First-principles data

SnGe3O8 in Immm, -0.8% uniaxial strain along [010] by DFT-PBEsol → average volume per atom 10.1 Å³ per atom
WC-type niobium nitride by PET-MAD-S 1.6 (machine-learned potential) → average volume per atom 11.0 Å³ per atom; vs measured: volume 10.44 Å³/atom (diffraction)
WMoSe<sub>2</sub>Te<sub>2</sub> in P-6m2 by PBE+D3(BJ) → C<sub>13</sub> 15.12 GPa, C<sub>33</sub> 70.92 GPa, C<sub>44</sub> 27.45 GPa, Poisson's ratio (Hill) 0.183
CsCl-type silver fluoride, +1% equibiaxial strain in (001) by DFT (LDA) → lowest zone-center optical phonon frequency (negative if imaginary) 165.9 cm⁻¹
CuBiH<sub>4</sub> in Cmmm, pressure: 3 GPa by DFT (LDA) → electronic density of states near the Fermi level (within about 0.2 eV) 0.231 states/eV per atom
ferroelectric sodium nitrite, [010] axis strained uniaxially by +1% by DFT-PBE → unit cell dimension a 3.625 Å, b-axis length 5.530 Å, cell length c 5.601 Å, theoretical density 2.041 g/cc, mean NN distance 1.587 Å, shortest center-to-vertex distance in the N coordination polyhedron 1.273 Å; vs measured: NaNO2 (Imm2): a = 3.642, b = 5.375, c = 5.653 Å (diffraction, on the paper's own axes); unstrained NaNO2 (Imm2): density 2.157 g/cm³ (298 K)
AlGaN2 in P3m1, -0.5% uniaxial strain along [1-100] by DFT-PBE → static dielectric constant 9.7
cobalt(II) bromide, atomically thin sheet, biaxially strained in plane by +1.5% by MS2 → CBM depth below vacuum 5.04 eV
In2TeSe in R3m by HSE06@PBE → calculated VBM–CBM gap 0.55 eV
vanadium dioxide in Fm-3m by r²SCAN+rVV10 → average volume per atom 8.7 Å³ per atom; vs measured: VO2 (P21/c): volume 9.79 Å³/atom (diffraction)
In<sub>7</sub>N<sub>2</sub>P<sub>3</sub>As<sub>2</sub> in Cm, -0.5% equibiaxial strain in (010) by GFN1-xTB (tight binding) → average volume per atom 23.3 Å³ per atom
33R-SiC in R3m, +1.6% uniaxial strain along [0001] by DFT-HSE06 → calculated direct gap E<sub>g</sub>,dir 4.110 eV; vs measured: unstrained SiC (3C, F-43m): smallest direct gap 6.0 eV (298 K)
AgCuAl<sub>4</sub> in P4/mmm by SCAN → electronic density of states near the Fermi level (within about 0.2 eV) 0.308 states/eV per atom
Hg<sub>3</sub>SeTe<sub>2</sub> in P3m1 by MS2 → average volume per atom 32.7 Å³ per atom
Cs<sub>2</sub>Cd<sub>2</sub>Cl<sub>3</sub>Br<sub>3</sub> in Pmm2 by MS2 → effective mass of electrons 0.22 m0
PtNi<sub>3</sub>Ge<sub>2</sub>Si<sub>2</sub> in Pm by DFT-PBE (remark: doubtful: it includes the strain energy of another functional's geometry) → enthalpy of formation -0.41 eV atom⁻¹